Within WC, CuPt-ordered In0.5Ga0.5Sb (R3m) (+2% biaxial strain in the (11-20) plane) is found to have a N(E) within ~0.2 eV of EF of 0.027 states/eV per atom.
Within r²SCAN, Sn2SbTaO6 (P4/mmm) (at 8 GPa) is found to have a mean atomic volume of 13.3 Å³/atom.
BaFCl (P4/nmm) (-1% biaxial strain in the (100) plane) was studied in GLLB-SC, where its electron effective mass equals 0.55 m_0.
A sheet of Ta2CTe2 was studied in PBE, where its N(E) within ~0.2 eV of EF equals 0.201 states/eV per atom and its average two-dimensional elastic modulus E2D equals 192.0 N/m.
In experiments on Ni0.75Pd0.25 (alloy, Fm-3m), the saturation moment per atom is 0.59 μB. PdNi3 (Fm-3m) was studied in LDA, where its magnetic moment per atom equals 0.47 μB per atom.
ZnSn3O4 (P4mm) (at 6 GPa) was studied in HSE06@PBE, where its calculated energy band gap equals 0.50 eV.
Within PW91, Y2CoO4 (I4/mmm) (at 4 GPa) is found to have a N(E) within ~0.2 eV of EF of 0.376 states/eV per atom, a spin polarization near the Fermi level of -73.65 % and a largest local magnetic moment (spin contribution) of 1.164 μB.
Within PBEsol, Cu2Au3Pd2Si3 (P2/m) (+0.8% uniaxial strain along [010]) is found to have an a-axis length of 5.796 Å, a unit cell dimension b of 2.860 Å, a c lattice constant of 9.463 Å, a volumetric mass density of 11.10 g/cc, a mean NN distance of 2.456 Å and a distance from copper to the closest atom in its first coordination shell of 2.365 Å.
FeCo2C (Pnma) was studied in PBE, where its a-axis length equals 4.923 Å, its unit cell dimension b equals 6.799 Å and its c lattice constant equals 4.438 Å.
Within PET-OMat-S (machine-learned potential), TaSi7C8 (R3m) (remark: without LO-TO splitting) is found to have a highest-frequency Γ mode without LO–TO splitting of 883 cm⁻¹.
W2S3Se (P21/m) was studied in HSE06@PBE, where its calculated minimum direct band gap equals 1.949 eV.
Within PBEsol, SnCdSb2 (I-42d) (remark: doubtful) is found to have a C44 of 22.50 GPa, a Poisson's ratio νH in the Hill approximation of 0.316, a longitudinal sound velocity vl (polycrystalline) of 3.417 km/s, an isotropic aggregate VS of 1.771 km/s and a θD from elastic constants of 181.7 K.